Calculated properties

lithium barium fluoride (Li<sub>2</sub>BaF<sub>4</sub>) [P6<sub>3</sub>22]
functional: DFT (r2SCAN)
volumetric mass density: 3.74 g/cm3
energy of cohesion: 4.77 eV/atom

cesium manganese copper arsenide (CsMnCu<sub>3</sub>As<sub>2</sub>) [Pnma]
functional: r2SCAN+rVV10
maximum local magnetic moment: 3.85 Bohr magnetons
magnetic polarization J: 0.00 T
unsigned degree of spin polarisation at E<sub>F</sub>: 0.0 %
energy gain of the FM state over the most stable alternative spin configuration: -104 meV per magnetic atom

cesium nickel cadmium hydride (Cs<sub>2</sub>NiCdH<sub>6</sub>) [Fm-3m]
functional: r2SCAN+rVV10
bulk modulus: 18 GPa

Na3Fe5O9 [P-1]
functional: r2SCAN+U
average volume per atom: 11 A^3/atom
experiment: Na3Fe5O9 (C2/c): volume = 12.59 Å³/atom (diffraction)

K<sub>2</sub>Mn<sub>2</sub>Te<sub>2</sub>O<sub>9</sub> [R3]
functional: the learned potential PET-OMATPES, at its own relaxed structure and not DFT's
volume after relaxation with a machine-learning potential only: 14.62 A^3/atom
formation energy after relaxation with a machine-learned potential only: -1.652 eV/atom
energy above the convex hull after relaxation with a machine-learned potential alone: 74 meV atom⁻¹

barium tin telluride (Ba<sub>2</sub>SnTe<sub>3</sub>) [Pmn2<sub>1</sub>]
functional: r2SCAN+rVV10
volumetric mass density: 5.33 g/cm3
energy of cohesion: 4.03 eV/atom

silver zinc hafnium telluride (Ag<sub>2</sub>ZnHfTe<sub>4</sub>) [P-42m]
functional: r2SCAN+rVV10
ΔH<sub>f</sub>: -0.5 eV/atom

Ti-Co-Au compound Ti<sub>2</sub>CoAu<sub>2</sub> [I4/mmm]
functional: DFT (r2SCAN)
volumetric mass density: 11.65 g/cm3
energy relative to competing phases: 35 meV atom⁻¹
energy of cohesion: 4.61 eV/atom
Fermi-level density of states: 0.35 per eV per atom

lithium manganese selenide (Li<sub>2</sub>Mn<sub>4</sub>Se<sub>5</sub>) [I-4]
functional: hybrid DFT (HSE06)
calculated band gap: 3.3 eV

LiMgTiOsO<sub>6</sub> [R3]
functional: DFT (r2SCAN)
magnetization M: 0.0 μ_B/atom

potassium platinum hydride (K<sub>2</sub>PtH<sub>2</sub>) [I4/mmm]
functional: hybrid DFT (HSE06)
calculated minimum direct energy gap: 2.04 eV

Zr-W-Al compound ZrW<sub>14</sub>Al [Pm-3m], spin-restricted
functional: DFT-PBE
ΔH<sub>f</sub>: 0.1 eV/atom

lithium copper oxide (LiCu<sub>2</sub>O<sub>2</sub>) [Pnma]
functional: DFT (r2SCAN)
ΔH<sub>f</sub>: -1.1 eV/atom
experiment: formation enthalpy = -555.8 kJ/mol (powder, 298 K, HCl solution calorimetry at room temperature)

strontium cadmium arsenide (SrCd<sub>2</sub>As<sub>2</sub>) [P-3m1]
functional: DFT (r2SCAN)
average volume per atom: 26 A^3/atom

TiTaCS<sub>2</sub> [P3m1]
functional: r2SCAN+rVV10
volumetric mass density: 6.60 g/cm3
energy relative to competing phases: 131 meV atom⁻¹
energy of cohesion: 6.55 eV/atom
Fermi-level density of states: 0.47 per eV per atom

A15 Zr<sub>3</sub>Sn [Pm-3n]
functional: DFT (r2SCAN)
average volume per atom: 22 A^3/atom
experiment: volume = 22.31 Å³/atom (diffraction)

bismuth selenide (Bi<sub>2</sub>Se<sub>3</sub>) [C2/m]
functional: HSE06+D3
ΔH<sub>f</sub>: -0.4 eV/atom
experiment: Bi2Se3 (R-3m): formation enthalpy = -139.95 kJ/mol

potassium gold selenide (KAu<sub>3</sub>Se<sub>2</sub>) [P-3m1]
functional: hybrid DFT (HSE06)
magnetization M: 0.0 μ_B/atom

monoclinic BaPtH₄ [#15]
functional: G0W0@HSE06
lowest direct QP gap from one-shot GW starting from HSE06: 4.86 eV
smallest vertical gap relative to the band gap E<sub>g</sub>, both from HSE06-based G₀W₀: 0.15 eV

lithium gold fluoride (LiAuF<sub>4</sub>) [C2/m]
functional: hybrid DFT (HSE06)
calculated band gap: 4.2 eV

barium tungsten oxide (Ba<sub>2</sub>WO<sub>5</sub>) [P4mm]
functional: DFT (r2SCAN)
ΔH<sub>f</sub>: -2.9 eV/atom

lithium lutetium iodide (Li<sub>3</sub>LuI<sub>6</sub>) [P-31m]
functional: hybrid DFT (HSE06)
calculated band gap: 4.3 eV

SrMn<sub>2</sub>SbAs [I4mm]
functional: DFT (r2SCAN)
maximum local magnetic moment: 3.95 Bohr magnetons
magnetic polarization J: 0.00 T
energy gain of the FM state over the most stable alternative spin configuration: -358 meV per magnetic atom

dolomite-type BaSn(BO<sub>3</sub>)<sub>2</sub>
functional: DFT (r2SCAN)
volumetric mass density: 4.80 g/cm3
energy relative to competing phases: -22 meV atom⁻¹
energy of cohesion: 6.08 eV/atom

K<sub>2</sub>SiSe<sub>3</sub> [C2/m]
functional: DFT (r2SCAN)
average volume per atom: 31 A^3/atom

manganese silicide (Mn<sub>3</sub>Si) [Pm-3n]
functional: DFT-PBE
shear modulus μ: 104.6 GPa
tensile modulus: 267 GPa

LiZnP [P4/nmm]
functional: the learned potential PET-MAD, at its own relaxed structure and not DFT's
volume V after geometry optimisation with a machine-learned force field: 15.79 A^3/atom
formation energy ΔE<sub>f</sub> with structures relaxed and evaluated by a machine-learned interatomic potential: -0.577 eV/atom
ML-potential decomposition energy (negative if stable, all structures relaxed with the same potential): 91 meV atom⁻¹
experiment: LiZnP (F-43m): volume = 16.08 Å³/atom (diffraction)

EuZnAlO4 [R3m]
functional: the Hubbard-I limit (on PBEsol, with multiplets scaled to measurement)
Δ<sub>CT</sub> (occupied bands → 4f states): 3.41 eV
valency of the lanthanide ion within Hubbard-I: 3

OsSbTe [P21/c]
functional: hybrid DFT (HSE06)
calculated band gap: 1.4 eV

CaF2·6H2O [P321]
functional: an optimally tuned hybrid
calculated band gap: 10.5 eV

Mn-Rh compound Mn<sub>3</sub>Rh [Cmcm]
functional: DFT (r2SCAN)
ΔH<sub>f</sub>: -0.3 eV/atom

sodium titanium arsenide (NaTiAs) [P4/nmm]
functional: DFT (r2SCAN)
ΔH<sub>f</sub>: -0.7 eV/atom